Simulation summary

Crystal	Space group	Theory	Static dielectric constant	measured
Sc2O2S	C2/c	DFT (PBEsol)	31.8	-
BiInO₃ (bismuth indate)	R3c	DFT (PBEsol)	34.0	BiInO3 (Pnma): static permittivity 45 (film, impedance analyser)